First-principles data

According to r2SCAN+rVV10, HfSbSiSe6 [P21/c] has a volume of 26.1 Å³/atom. At the r2SCAN+rVV10 level, Sb2 Sn2 Zn1 [C2] shows a volume of 31.8 Å³/atom. According to r2SCAN+rVV10, O5 Pb3 Zr1 [P-1] (non-spin-polarized) has a volume of 16.9 Å³/atom. At the DFT-r2SCAN level, Co7NiPt2 [P4/mmm] shows a volume of 11.9 Å³/atom. At the r2SCAN+rVV10 level, As2 In4 S3 [P1] shows a volume of 26.8 Å³/atom. According to DFT-r2SCAN, C2 Cu1 Ni2 [P-3m1] has a volume of 10.8 Å³/atom. According to HSEsol, Al1 As1 Ca2 O6 [P2_1/c] has a volume of 9.8 Å³/atom. At the DFT-r2SCAN level, Ir1 Mg2 O4 [C222_1] (non-spin-polarized) shows a volume of 10.8 Å³/atom. At the DFT-r2SCAN level, Mg3SbN [Pm-3m] shows a volume of 16.4 Å³/atom. At the r2SCAN+rVV10 level, Bi2 Se1 Si2 [P3] shows a volume of 27.6 Å³/atom. At the r2SCAN+rVV10 level, Al1 Bi3 Cu3 In1 [P3m1] shows a volume of 22.5 Å³/atom. According to DFT-r2SCAN, Mg1 O3 Zn2 [Cmc2_1] has a volume of 11.8 Å³/atom. At the DFT-r2SCAN level, Ni4 Sc1 Si3 [Cm] shows a volume of 12.5 Å³/atom. At the DFT-r2SCAN level, alumina [P2_1/c] shows a volume of 9.7 Å³/atom. In the lab, Al2O3 (R-3c) shows a volume of 8.50 Å³/atom (diffraction). According to DFT-r2SCAN, nitinol [P31m] has a volume of 13.3 Å³/atom. Experiment gives TiNi (P21/m) a volume of 13.68 Å³/atom (diffraction). At the r2SCAN+rVV10 level, Ag1 Sb2 Ta1 Te6 [P-3m1] shows a volume of 29.8 Å³/atom. At the DFT-r2SCAN level, B1 Co1 Ti1 [Pnma] shows a volume of 10.2 Å³/atom. At the r2SCAN+U level, Ba1 Cl6 Ni2 [P-1] shows a volume of 26.8 Å³/atom. According to r2SCAN+rVV10, Sc3Si4Bi3 [P21/c] has a volume of 22.8 Å³/atom. At the DFT-r2SCAN level, N3 Ti1 V2 [Immm] shows a volume of 9.2 Å³/atom. According to DFT-r2SCAN, Nb2VN3 [P-62m] has a volume of 10.9 Å³/atom. At the r2SCAN+U level, NiMo2O6 [Pbcn] shows a volume of 10.9 Å³/atom. According to r2SCAN+U, Al1 Cu5 Fe1 Ga3 O13 Sc2 [P3m1] has a volume of 11.4 Å³/atom. According to DFT-r2SCAN, B4 Be8 Si1 [R3m] has a volume of 7.9 Å³/atom.